DFT results

When a (010) slab of GaAuAg₂F₆ in C2/m, monoclinic (film thickness 12.8 Å) is calculated with DFT (r2SCAN), the conduction band minimum below the vacuum level is 4.87 eV.

When a neutral Hg vacancy in LaPdHg in P31m (27-atom cell, from the pure elements) is calculated with DFT (r2SCAN), the ΔEf is 1.66 eV.

When RhCa₂ in I4/mcm, tetragonal is calculated with SOGGA, the mean density of states in a window of roughly ±0.2 eV centred on EF is 0.589 states/eV per atom.

When the (111) surface of CrIr3 in Pm-3m (6.5 Å film) is calculated with PBEsol+DMFT, the largest lasting magnetic moment of any d shell in the paramagnetic regime is 1.481 μB, the largest unscreened (instantaneous) d-shell local moment is 2.621 μB and the mass enhancement factor is 1.581.

When a (10-10) slab of In₃RuY₃Ge₂ in P-62m, hexagonal (film thickness 12.5 Å) is calculated with DFT (r2SCAN), the specific surface energy is 1.15 J/m^2.

We ran DFT (r2SCAN) on a (110) slab of NiNbTa in Fmmm, orthorhombic (film thickness 6.3 Å) and found that its electron work function is 4.21 eV.

We ran DFT (r2SCAN) on MnRb₂I₆ in Fm-3m, cubic and found that its magnetic moment per atom is 0.33 μB/atom.

When an Al dopant on a Si site (4-fold site) in ZnCu₄La₂Si₃ in C222, orthorhombic (substituted fraction x = 1/9) is calculated with DFT (r2SCAN), the substitution energy E_sub is 0.20 eV.

We ran DFT (PBEsol) on a (100) slab of Au₂Sr₂Sb in Immm, orthorhombic (film thickness 11.4 Å) and found that its specific surface energy is 0.73 J/m^2.

When a (100) slab of AlInSb₂ in P-4m2, tetragonal (film thickness 11.2 Å) is calculated with hybrid DFT (HSE06), the ionization potential (IP) is 4.99 eV.

We ran SCAN on Zr3Sc3Sn2 in Fmmm and found that its calculated band gap Eg is 0.00 eV.

When AuAg₂Pd₄ in C2, monoclinic is calculated with PET-OMAD-S (machine-learned potential), the bulk modulus B is 160 GPa.

We ran SCAN+rVV10 on a (010) slab of InScYN₃ in Pmmn, orthorhombic (film thickness 11.8 Å) and found that its ionization potential (IP) is 4.01 eV.

When chalcopyrite cadmium germanium phosphide in I-42d, tetragonal is calculated with DFT (PBEsol), the volume per atom is 22.2 Å³/atom. Experimentally, it has a volume of 22.15 Å³/atom (diffraction).

We ran rev-vdW-DF2 on the neutral Ta vacancy in PdTa₂C in R-3m, rhombohedral (28-atom supercell, elemental reference states) (remark: doubtful: it includes the strain energy of another functional's geometry) and found that its ΔEf is 3.33 eV.

When a (010) slab of PtCo₃Fe in P2₁/m, monoclinic (film thickness 5.4 Å) is calculated with DFT (PBEsol), the electron work function is 4.92 eV.